Cu3GeTe2 in P63/mmc, on the lattice of Ni3GeTe2 by HSE06 => calculated E_g 0.0 eV
ilmenite-type CaSnO3, [0001], [1-100] shear strain component = +2.25% by HSE06 => calculated E_g 4.8 eV; vs lab value: unstrained CaSnO3 (R-3): band gap 4.4 eV (powder, optical absorption)
C8H4N2 in P2_1/c, at 1.5 GPa by evGW@r2SCAN => calculated E_g 6.0 eV
TlAlPAs in Cm by AM05 => calculated E_g 0.2 eV
W4S3Se5 in Pm, +1.6% biaxial strain in (001), no Poisson relaxation by HSE06@PBE => calculated E_g 1.2 eV
Nb4Al3 in P6/mmm by LDA (VWN) => calculated E_g 0.0 eV
Y2CrAlO6 in P4/mmm by M05-2X (remark: not the ground state) => calculated E_g 7.1 eV
Rh3CuAl4 in Pmmm by PBEsol => calculated E_g 0.0 eV
Zr6CoSe2 in P-62m by r2SCAN => calculated E_g 0.0 eV
Al2SSe2 in Cc by GLLB-SC => calculated E_g 4.8 eV
stannite Cu2ZnSiTe4 in I-42m, uniaxially strained by +1.5% along [110] by r2SCAN => calculated E_g 0.4 eV; vs lab value: unstrained Cu2ZnSiTe4 (stannite, I-42m): band gap 1.47 eV (300 K, direct)
MgHg2S3 in Cc, uniaxially strained by -2.4% along [010] by CAM-B3LYP => calculated E_g 4.2 eV
Mg6Cd2Zn4Te3Se9 in Pm, at the lattice parameters of Mg6Cd2Zn4Te3S9 by r2SCAN => calculated E_g 0.8 eV
C3H3IO2 in Cmce, at 1 GPa by HSE06+D3(BJ) => calculated E_g 3.5 eV
NiZn2O4 in Imma, under biaxial strain of -2.25% in the (010) plane by PBEsol => calculated E_g 0.0 eV
GaAl3N2P2 in P3m1, under biaxial strain of -1.5% in the (11-20) plane by WC => calculated E_g 0.0 eV
PtN2 in Pa-3, -1% biaxial strain in the (111) plane by HSE06 => calculated E_g 2.7 eV
Ta5Ru in Cmmm, [010], [100] shear strain component = +4.5% by LDA => calculated E_g 0.0 eV
In3Al2Sb2As3 in Imm2 by HSE06 => calculated E_g 0.6 eV
C4H5N3O2 in P1, uniaxially strained by +2% along [010] by r2SCAN => calculated E_g 2.6 eV
ZrTa2Mo2C5 in C2/m by MVS => calculated E_g 0.0 eV
CdIrNiGa in F-43m by HSEsol => calculated E_g 0.0 eV
Hg5S2SeTe2 in C2/m, at the lattice parameters of Sn5S2SeTe2 by HSE06 => calculated E_g 0.0 eV
Zr2AuGa3 in R-3m, under biaxial strain of -1.2% in the (11-20) plane by HSE06 => calculated E_g 0.0 eV